DFT results

Within PET-OMAD-S (machine-learned potential), NbZn2Ag in P4/mmm is found to have a C44 of 79.87 GPa, a Voigt-Reuss-Hill Poisson ratio ν_VRH of 0.320, a longitudinal acoustic velocity (polycrystalline average) of 4.732 km/s, a polycrystalline transverse sound velocity of 2.434 km/s and a Debye temperature from elastic constants of 326.7 K.
Within DFT-PBEsol, CaNi₃ZnAl in P2/m (-1.5% uniaxial strain along [100], other dimensions held) (remark: without LO-TO splitting) is found to have a maximum zone-center phonon frequency (no LO-TO splitting) of 386 cm⁻¹.
LiAuH₂ in R-3m (+3% uniaxial strain along [0001]) was studied in SCAN, where its calculated smallest direct gap equals 0.663 eV.
SrPb3S4 in R-3m was studied in AM05, where its average volume per atom equals 26 Å^3/atom.
Sn₄Ge₂SeTe₅ in P3m1 was studied in DFT-PBEsol, where its unit cell dimension a equals 4.306 Å, its cell length c equals 21.36 Å, its density equals 6.472 g/cm³ and its average nearest-neighbor distance equals 2.973 Å.
B₄Al₂PSb₅ in P3m1 was studied in PET-OMat-S (machine-learned potential), where its C44 equals 42.46 GPa, its Voigt-Reuss-Hill Poisson ratio ν_VRH equals 0.238, its calculated Vickers hardness (empirical relation) equals 7.656 GPa, its longitudinal acoustic velocity (polycrystalline average) equals 5.442 km/s, its polycrystalline transverse sound velocity equals 3.190 km/s and its Debye temperature from elastic constants equals 384.9 K.
ZrNi₆Al in P4/mmm (-3% biaxial strain in the (110) plane) was studied in MACE-MPA-0 (machine-learned potential) (remark: without LO-TO splitting), where its maximum zone-center phonon frequency (no LO-TO splitting) equals 324 cm⁻¹.
Within DFT-PBEsol, Pb₇Sn₃ in C2/m (-2% biaxial strain in the (001) plane) is found to have a lowest zone-center optical phonon frequency (negative if imaginary) of 24.89 cm⁻¹.
MoAlO₄ in Cmmm was studied in DFT-PBEsol, where its formation enthalpy equals -2.4 eV/atom.
Within r²SCANh, Al₂B₃N₅ in Imm2 is found to have a calculated bandgap of 4.5 eV.
Within PET-OMAD-S (machine-learned potential), In₄BP₂Sb₃ in R3m (remark: without LO-TO splitting) is found to have a maximum zone-center phonon frequency (no LO-TO splitting) of 653 cm⁻¹.
Within r²SCAN+D3(BJ), β-C₂H₂O₄ (at 3 GPa) is found to have a unit cell dimension a of 5.213 Å, a lattice parameter b of 5.550 Å, a cell length c of 5.114 Å, a density of 2.282 g/cm³, an average nearest-neighbor distance of 1.120 Å and a min. O–1NN distance of 1.017 Å. In experiments on C2H2O4 (P21/c), a = 5.317, b = 5.944, c = 5.399 Å (single crystal, 156 K, single-crystal X-ray diffraction, on the paper's own axes).
Cu₂Zn₃ in R-3m was studied in PET-MAD-S 1.6 (machine-learned potential), where its C44 equals 32.70 GPa, its Voigt-Reuss-Hill Poisson ratio ν_VRH equals 0.363, its longitudinal acoustic velocity (polycrystalline average) equals 4.279 km/s, its polycrystalline transverse sound velocity equals 1.982 km/s and its Debye temperature from elastic constants equals 284.9 K.
Within DFT-PBEsol, Nb₃MoRu₂ in P4/mmm (remark: without LO-TO splitting) is found to have a maximum zone-center phonon frequency (no LO-TO splitting) of 247 cm⁻¹.
Within SevenNet-0 (machine-learned potential), Sc6Sn2O in Fm-3m is found to have a formation enthalpy of -1.1 eV/atom.
Within PET-MAD-S 1.6 (machine-learned potential), Sr₃Sc₂O₅S in P4/mmm (+2.25% biaxial strain in the (001) plane, other dimensions held) is found to have a strain energy per atom of 13.47 meV atom⁻¹ and a half-trace of the in-plane stress tensor (compression negative) of 5.626 GPa.